DFT results

| formula | space group | functional | calculated electronic band gap [eV] | expt. |
|---|---|---|---|---|
| KSbS2 | R-3m | DFT-LDA | 0.84 | KSbS2 (C2/c): band gap = 1.67 eV (polycrystal, 300 K, database entry flagged as not calculated) |